First-principles data

Calculations on Th5Bi2La2O10 in I4/mmm (temperature: 300) with Boltzmann equation in r2SCAN yield a mean lattice thermal conductivity at 300 K by the Boltzmann equation in r2SCAN of 6.16 W/(m K), a mean width of the phonons, as a share of their frequency, in r2SCAN at 300 K of 2.0 % and a share of the lattice thermal conductivity that is tunnelling between modes at 300 K by the Boltzmann equation in r2SCAN of 4.37 %.
Experiment gives HfSiO4 (I41/amd) a thermal conductivity of 11 W/(m K) (polycrystal, 295 K). With Boltzmann equation in r2SCAN, we obtain for HfSiO4 in I4_1/amd (temperature: 300) a mean lattice thermal conductivity at 300 K by the Boltzmann equation in r2SCAN of 20.31 W/(m K), a lattice thermal conductivity in r2SCAN at 300 K in the worst direction of 19.3 W/(m K), a ratio of the best direction's lattice thermal conductivity to the worst's at 300 K by the Boltzmann equation in r2SCAN of 1.15, a mean width of the phonons, as a share of their frequency, at 300 K by the Boltzmann equation in r2SCAN of 1.00 % and a share of the lattice thermal conductivity that is tunnelling between modes at 300 K by the Boltzmann equation in r2SCAN of 1.60 %.